Computed values

formula & space group & system & functional & remark & calculated E$_{gap}$ [eV] & lab value \\
\hline
SnBiSe3 & R-3 & - & HSE06+D3 & doubtful: two programs disagree under rev-vdW-DF2 & 0.64 & - \\
HfGeO4 & I41/a & -1.2% biaxial strain in the (110) plane & HSE06 & - & 6.22 & - \\
monoclinic CuP$_{2}$WSe$_{6}$ & #5 & - & r2SCAN+rVV10 & doubtful: a missing or small moment may come from starting with too little spin, or none & 0.00 & - \\
CuAg3Au3In3 & P3m1 & on the lattice of CuNi3Au3In3 & r2SCAN & - & 0.00 & - \\
Al3BNP3 & Cm & -2% biaxial strain in the (010) plane & LDA & - & 0.32 & - \\
downeyite (selenium dioxide) & - & uniaxially strained by -3.6% along [100] & rev-vdW-DF2 & - & 3.19 & - \\
monoclinic CCl$_{3}$F$_{3}$Ge & #12 & - & r2SCAN+rVV10+SOC & - & 5.19 & - \\
orthorhombic Zn$_{7}$S$_{3}$Se$_{4}$ & #44 & -1% biaxial strain parallel to (001) & r2SCAN & - & 1.97 & - \\
rhombohedral InAl$_{4}$N$_{2}$As$_{3}$ & #160 & lattice fixed to that of InAl$_{4}$N$_{2}$P$_{3}$ & HSE06 & - & 0.00 & - \\
rhombohedral In$_{3}$AlP$_{4}$ & #166 & at p = 6 GPa & BEEF-vdW & - & 0.00 & In3AlP4 (alloy, P63mc): band gap 2.05 eV (nanostructure, 300 K, cathodoluminescence) \\
triclinic TeSe & #1 & uniaxially strained by -0.5% along [100] & HSE06+D3 & - & 1.37 & unstrained Se0.5Te0.5 (alloy, P3121): optical gap 0.75 eV (approximate, nominal composition, optical absorption) \\
CaC2 & I4/mmm & - & GW (G0W0@PBE) & - & 2.99 & - \\
Ge2SnSiP4 & I-4 & - & r2SCAN & - & 0.00 & - \\
tetragonal BaMgPH & #129 & - & r2SCAN & - & 1.89 & - \\
Rn & P63/mmc & - & BEEF-vdW & - & 4.98 & - \\
CaCoS2O8 & C2/m & +0.5% uniaxial strain along [100] & GW (G0W0@HSE06) & - & 7.72 & - \\